Simulation summary

Hf2ZnAl5 (Pbam) | r2SCAN | formation energy: -0.42 eV/atom
As15 Li1 Zr16 (Im-3m, No. 229) | r2SCAN | formation energy: -1.17 eV/atom
(310) Ge7 Pb1 surface (P-43m, No. 215) | LDA | work function: 4.39 eV
AsSe2 (C2) | time-dependent r²SCAN | main peak of electron energy loss by TDDFT: 18.8 eV
Mg3Ag7In2 (I4/mmm) | r2SCAN | shear modulus: 23 GPa | Young's modulus: 62 GPa
Si2 Ti3 (P4/mbm, No. 127) | r2SCAN | bulk modulus: 153 GPa
B1 Cu2 In1 Se4 (I-42m, No. 121) | r²SCAN+rVV10 | density: 5.86 g/cm³ | energy above competing phases: 39 meV/atom | cohesive energy: 3.83 eV/atom
ZnBe2Te3 (Cc) | r²SCAN+rVV10 | density: 5.32 g/cm³ | energy above competing phases: 8 meV/atom | cohesive energy: 3.29 eV/atom
Ba3 O9 Sc4 (R-3m, No. 166), wavelength: 589 | HSE06 with independent particles | absorption coefficient at 589 nm on HSE06's bands: 0 per μm | electronic permittivity by independent particles on HSE06's bands: 3.87 | Abbe number on HSE06's bands: 38.0
BiHgO3 (R-3c), (11-26) surface | r2SCAN | work function: 5.06 eV
Ir2 Si1 (Pnma, No. 62) | r2SCAN | energy of the cheapest swap of two unlike atoms: 2.53 eV
(110) Ga2 In1 N3 surface (Cmc2_1, No. 36) | r²SCAN+rVV10 | surface energy: 2.00 J/m2
Mg1 O6 Ti2 Zn1 (R3, No. 146), V_O[0] center, at the O-rich extreme | r2SCAN | formation energy: 5.64 eV
(201) B2 Cr3 surface (P4/mbm, No. 127) | r2SCAN | surface energy: 2.97 J/m2
(110) Ba2 O5 V2 surface (P4/mmm, No. 123) | r2SCAN | surface energy: 0.71 J/m2
Cr3 Ir5 (Amm2, No. 38) | r2SCAN | largest atomic moment: 2.55 μB | magnetisation: 0.12 T | size of the spin polarisation at Fermi level: 2 %
(001) C1 N2 Ti4 surface (Cmcm, No. 63) | r2SCAN | work function: 3.69 eV
Pt15 Si8 Zn1 (I-4m2, No. 119), dilute-limit Zn incorporation | r2SCAN (remark: with the Zn on Si) | heat of solution of the dopant: -1.04 eV | heat of solution of the dopant at saturation: 0.01 eV | change of volume by one atom of the dopant: 1.8 Å³ | binding energy of the dopant with a vacancy: -0.23 eV
Co1 Ta2 (I4/mcm, No. 140) | r²SCAN+rVV10 | shear modulus: 85 GPa | Young's modulus: 229 GPa
Ba2Ag5Sn3 (Ibam) | r²SCAN+rVV10 | formation energy: -0.36 eV/atom
pyrochlore La2Ir2O7 | PBEsol | shear modulus: 66 GPa | Young's modulus: 179 GPa
CrTa2O6 (P42/mnm) | r2SCAN | volume: 11.2 Å³/atom; vs experimental value: volume 11.64 Å³/atom (diffraction)
Fe1 Zn1 (P4/nmm, No. 129) | r2SCAN | mean surface energy of the equilibrium shape: 1.579 J/m² | share of the equilibrium shape on its main form of face: 27 % | flatness of the equilibrium shape: 1.15 | elongation of the equilibrium shape: 1 | sphericity of the equilibrium shape: 0.93 | formation energy of a 5 nm particle: 0.192 eV per atom
(100) Bi1 P5 surface (P2_1/m, No. 11) | r²SCAN+rVV10 | surface energy: 0.35 J/m2